DFT results

Q: What does HSE06@PBE give for a sheet of Ge2SiP3 [Cm] (2 layers)?
A: The theoretical lowest direct band-gap energy E_dir is 1.571 eV.

Task: estimate the HSE06@PBE result for a sheet of Sb2S3 [C2/m] (1 layer).
Answer: theoretical lowest direct band-gap energy E_dir 1.978 eV
As measured, bulk Sb2S3 (Pnma) has a smallest direct gap of 1.72 eV (single crystal, direct, optical absorption).

Q: What does DFT-r2SCAN give for the (11-20) surface of CuPt-ordered Ga2PAs [R3m] (5.9 Å film)?
A: The theoretical lowest direct band-gap energy E_dir is 0.760 eV.
When GaP0.5As0.5 (alloy, F-43m) is measured, the smallest direct gap is 2.04 eV (polycrystal, 1e+17 carriers per cm³, 300 K, electroreflectance).

Q: What does DFT-HSE06 give for the (101) surface of HfO2 [P42/nmc] (11.9 Å film)?
A: The theoretical lowest direct band-gap energy E_dir is 5.950 eV.
In experiments on bulk HfO2 (phase not stated), the smallest direct gap is 5.9 eV.

Q: What does r2SCAN+D3(BJ) give for the (010) surface of β-Ga2Se3 [Cc] (18.0 Å film)?
A: The theoretical lowest direct band-gap energy E_dir is 1.591 eV.
As measured, bulk Ga2Se3 (β, Cc) has a band gap of 1.98 eV (300 K, electrical).

Task: estimate the HSE06@PBE result for ordered Hg0.5Zn0.5S [R3m, No. 160].
Answer: theoretical lowest direct band-gap energy E_dir 1.344 eV

Task: estimate the DFT-HSE06 result for an isolated sheet of BiSbTe3 [R3m, No. 160] (2-layer).
Answer: theoretical lowest direct band-gap energy E_dir 0.733 eV

Task: estimate the DFT-HSE06 result for the (110) facet of HgTe [F-43m, No. 216] (thickness t = 11.8 Å).
Answer: theoretical lowest direct band-gap energy E_dir 0.902 eV
Measurements on bulk HgTe (F-43m) find a band gap of 0.0 eV (300 K).

Q: What does PBE0@PBE give for an isolated sheet of 2H β-GaSe (3-layer)?
A: The theoretical lowest direct band-gap energy E_dir is 2.673 eV.
In the lab, bulk GaSe (P63/mmc) shows a smallest direct gap of 1.97 eV (powder, diffuse reflectance).

Q: What does DFT-PBE give for the (110) facet of cubic BN (thickness t = 5.1 Å)?
A: The theoretical lowest direct band-gap energy E_dir is 3.341 eV.
Experimentally, BN (hexagonal layered, P63/mmc) has a smallest direct gap of 6.36 eV (film, 300 K, photocurrent excitation spectroscopy).

Q: What does DFT-PBE give for the (100) facet of Ga2AlPAs2 [I-4m2, No. 119] (thickness t = 5.9 Å)?
A: The theoretical lowest direct band-gap energy E_dir is 0.684 eV.

Q: What does DFT-PBEsol give for the (110) facet of fluorite-type BaCl2 (thickness t = 15.5 Å)?
A: The theoretical lowest direct band-gap energy E_dir is 4.755 eV.